Simulation summary

Measurements on Pu2O3 (P-3m1) find an ordered moment of 0.6 μB (powder, for Pu, neutron diffraction below the Neel temperature of 19 K). A-type plutonium sesquioxide was studied in PBEsol+U, where its largest spin moment on one atom equals 4.254 μB.
The (110) surface of La4SbSe2S in Imma (12.2 Å film) was studied in DFT-LDA, where its work function equals 3.05 eV.
Within vdW-DF2, a substitutional copper impurity at the iridium site (next to 11 Ir and 1 W) in WIr8 in I4/mmm (substituted fraction x = 1/24) is found to have a density of states within about 0.4 eV of the Fermi level of 0.978 states/eV per atom.
a (010)-oriented Au5Zn2Al2 surface in C2/m (thickness t = 8.7 Å) was studied in r2SCAN meta-GGA, where its density of states within about 0.2 eV of the Fermi level equals 0.306 states/eV per atom.
Within r2SCAN meta-GGA, a (010)-oriented Pb4SnS3Se2 surface in Cm (thickness t = 6.3 Å) is found to have an electron affinity of 3.81 eV.
Mo2N3 in Cm was studied in MACE-MPA-0 (machine-learned potential), where its formation energy equals -0.26 eV/atom.
A neutral yttrium-site vacancy (site 1 of 2) in Y3MoC3 in Cmcm (28-atom simulation cell) was studied in DFT (PBEsol), where its density of states within about 0.4 eV of the Fermi level equals 0.279 states/eV per atom.
Within HSE06 hybrid DFT, a substitutional titanium impurity at the chromium site in TaCrB4 in P6/mmm (substituted fraction x = 1/4) (remark: doubtful) is found to have a substitution energy of -1.98 eV.
Mg2Cd4Zn2PTe7 in Cm (dopants on mutually distant sites) was studied in r2SCAN+D4 (remark: doubtful: the reference from which the result counts may be unsound), where its interaction energy of the pair (negative for attraction) equals 0.026 eV.
Within DFT (PBEsol), Ca4LaY3Ir4Zn4 in C2 is found to have a formation energy of -0.45 eV/atom.
Within DFT (PBEsol), RbLiHgF6 in P312 is found to have a density of states within about 0.4 eV of the Fermi level of 0.608 states/eV per atom.
Within vdW-DF-C09, CrSb3S8 in R-3m is found to have a density of states within about 0.4 eV of the Fermi level of 0.298 states/eV per atom, a spin polarisation near the Fermi level of -9.79 % and a largest spin moment on one atom of 2.155 μB.
A substitutional sulfur impurity at the phosphorus site (next to 3 Al and 1 In) in InAl5P6 in C222 (substituted fraction x = 1/12) was studied in WC (remark: doubtful: it includes the strain energy of another functional's geometry), where its substitution energy equals 0.16 eV.
Within HSE06 hybrid DFT, a (100)-oriented MgScHf surface in P4/nmm (thickness t = 7.9 Å) is found to have a density of states within about 0.2 eV of the Fermi level of 0.845 states/eV per atom.
Within DFT-LDA, neutral antisite mercury on the sulfur sublattice (site 5 of 6) in Cd4HgZnS6 in P3m1 (36-atom cell, chemical potentials of the pure elements) (remark: doubtful: it includes the strain energy of another functional's geometry) is found to have a formation energy of 3.50 eV.
A neutral Se vacancy (next to 1 Ta and 2 W) in TaW2S4Se2 in Cm (27-atom cell) was studied in BEEF-vdW, where its density of states within about 0.4 eV of the Fermi level equals 0.407 states/eV per atom.